Simulation summary

| formula | symmetry | case | method | calculated band gap [eV] | expt. |
|---|---|---|---|---|---|
| orthorhombic TaNbCo₄ | Cmc2₁ | - | PBEsol | 0.00 | - |
| tetragonal YFe₄Si₂ | P4₂/mnm | - | HSE06 | 0.00 | - |
| Ti4NbGa3 | I4/mmm | - | vdW-DF2 | 0.00 | - |
| tetragonal Mg₂LaSnGe(100) surface | I4mm | 8.8-Å-thick slab | LDA | 0.00 | - |
| Tl2SeSO4F2 | Pm | - | HSE06 | 4.43 | - |
| tetragonal Li₂O | P4₂/mnm | - | sX-LDA | 4.88 | Li2O (Fm-3m): band gap = 8.0 eV |
| Mg3ZnW4N8 | C2/m | - | HSE06 | 1.40 | - |
| monoclinic MoO₂Cl₂ | Cc | two-dimensional structure, 1L | r2SCAN | 2.55 | - |
| Al2SiS | I-42d | (110) surface, 7.8 Å film | HSE06 | 1.30 | - |
| tetragonal Au₃InSb₂(100) surface | I4/mmm | 5.9-Å-thick slab | r2SCAN | 0.00 | - |
| tetragonal Ta₈W(100) surface | I4/mmm | 4.9-Å-thick slab | HSE06 | 0.00 | - |
| KNaZnSe₂ | - | (001)-oriented film, approximately 8 Å thick, indexed in the ordered unit cell, with Te on the outermost Se sites | HISS | 3.07 | - |